DD-r²SCANH gives Rb$_{2}$MoOCl$_{5}$ (I4mm) (+1% biaxial strain in the (110) plane) a largest single-site spin moment (m$_{max}$) of 0.942 μB. r²SCAN predicts that Pd$_{5}$Ni$_{4}$ (Immm) (+2% uniaxial strain along [100]) has a calculated band-gap energy of 0.00 eV. HSE06 gives Co$_{3}$Zn$_{2}$Sn (P$\bar{3}$m1) a calculated band-gap energy of 0.00 eV. HSE06 gives ZnSiSb$_{2}$ (Pna2$_{1}$) a calculated direct band gap of 1.023 eV. WC predicts that ordered Ga$_{0.25}$Al$_{0.75}$As (R3m) (-3% biaxial strain in the (0001) plane) has a ΔE vs. the undeformed cell of 21.38 meV per atom and an average in-plane stress (tensile positive) of -5.175 GPa. LDA predicts that Cr3Ir (Pm-3n) has a density of electronic states g(E) within roughly 0.2 eV on either side of the Fermi level of 1.432 states/eV per atom. As measured, unstrained GaSe (phase not stated) has a refractive index of 2.94 (at 589 nm). rev-vdW-DF2 predicts that β-GaSe (P63/mmc) (+1% uniaxial strain along [0001]) has an onset energy of strong light absorption (abs. coeff. 10/μm) of 2.667 eV, a reflectance R at λ = 589 nm of 30.18 %, a 589 nm refractive index of 3.430, an optical constant k at λ = 589 nm of 0.162, a 193 nm refractive index of 2.087 and an optical constant k at λ = 193 nm of 2.535. HSE06 gives B5Al3PSb7 (Pmm2) (remark: doubtful) a calculated direct band gap of 0.378 eV. Experiment gives ZrO2 (P21/c) a smallest direct gap of 5.3 eV (monoclinic, electron energy loss spectroscopy). GW (G₀W₀@r²SCAN) gives monoclinic ZrO2 (P21/c) a calculated direct band gap of 5.358 eV. r²SCAN predicts that ordered Zr$_{0.25}$Ti$_{0.75}$O$_{2}$ (Pm) has a calculated direct band gap of 3.061 eV. PET-MAD-S 1.6 (machine-learned potential) gives Ca$_{3}$Ga$_{4}$Si$_{2}$ (C2/m) (-1% uniaxial strain along [100]) an average volume per atom of 21.7 Å³ per atom. HSE06 predicts that ordered InAs$_{0.2}$Sb$_{0.8}$ (Cmmm) (remark: doubtful: it includes the strain energy of another functional's geometry) has an E$_{f}$ of 0.10 eV per atom. TASK predicts that W$_{2}$TiS$_{5}$Te (Cm) (-1% biaxial strain in the (001) plane) has a calculated band-gap energy of 0.52 eV. PBEsol gives Ni$_{5}$In$_{3}$ (Cmmm) (+0.8% biaxial strain in the (010) plane) a density of electronic states g(E) within roughly 0.2 eV on either side of the Fermi level of 0.581 states/eV per atom, a ΔE vs. the undeformed cell of 1.068 meV per atom and an average in-plane stress (tensile positive) of 1.567 GPa. PET-OMat-S (machine-learned potential) predicts that In6NSb5 (Pmmm) has an average volume per atom of 26.4 Å³ per atom. HSE06 predicts that Cr$_{5}$Cu (P4/mmm) has a density of electronic states g(E) within roughly 0.2 eV on either side of the Fermi level of 0.653 states/eV per atom. r²SCAN+SOC predicts that Ti$_{5}$WV$_{4}$ (P4/mmm) (at 4 GPa) has an average volume per atom of 14.9 Å³ per atom. MACE-MPA-0 (machine-learned potential) predicts that UAu$_{4}$Al (F$\bar{4}$3m) has an average volume per atom of 20.3 Å³ per atom. PET-OMat-S (machine-learned potential) predicts that Ag3Cu3Pt (Cmcm) has an average volume per atom of 14.9 Å³ per atom. PBEsol gives Ti2P2O9 (P21/c) (remark: doubtful) an orientationally averaged effective hole mass (harmonic average) of 7.002 m₀. HSE06 gives CsMg$_{2}$Ca$_{2}$As$_{3}$ (Pmmm) (remark: doubtful: it includes the strain energy of another functional's geometry) an E$_{f}$ of -0.89 eV per atom. LDA predicts that Cu$_{3}$Ag$_{6}$In$_{2}$ (C2/m) has a density of electronic states g(E) within roughly 0.4 eV on either side of the Fermi level of 0.294 states/eV per atom. r²SCAN+rVV10 predicts that Ti5NbCo6 (Immm) has an average volume per atom of 12.8 Å³ per atom. PBEsol gives SrMg$_{3}$SnN$_{4}$ (Cm) a frequency of the lowest Γ-point optical mode (negative values denote imaginary frequencies) of 59.30 cm⁻¹. PET-MAD-S 1.6 (machine-learned potential) predicts that LaSc3As4Se4 (Pm) (+2.25% biaxial strain in the (010) plane) has an average volume per atom of 22.2 Å³ per atom. LDA+U predicts that K$_{2}$ZnCl$_{2}$Br$_{2}$ (I4/mmm) has an average volume per atom of 25.1 Å³ per atom. PBEsol+DMFT predicts that MnNiV$_{2}$O$_{7}$ (C2) (-4.5% uniaxial strain along [001]) (remark: not the ground state) has a calculated band-gap energy of 2.40 eV. Measurements on unstrained MnGa4 (Im-3m) find a band gap of 0 eV (a metal, no gap). PBEsol gives MnGa$_{4}$ (Im$\bar{3}$m) (+1.5% shear strain between [110] and [001]) (remark: not the ground state) a calculated band-gap energy of 0.00 eV. optPBE-vdW gives Ni$_{2}$BiCuIn$_{8}$ (P422) an E$_{f}$ of 0.02 eV per atom. r²SCAN gives SnSi4 (Imm2) a transverse wave speed c$_{T}$ in a polycrystalline solid of 4.086 km/s and a Debye temperature from elastic constants of 475.5 K. LDA gives MoFeCoGe (F$\bar{4}$3m) an E$_{f}$ of -0.04 eV per atom. MS0 gives Sc$_{3}$RuCoGa$_{4}$ (P$\bar{6}$) (-1.6% biaxial strain in the (0001) plane) a density of electronic states g(E) within roughly 0.2 eV on either side of the Fermi level of 0.525 states/eV per atom.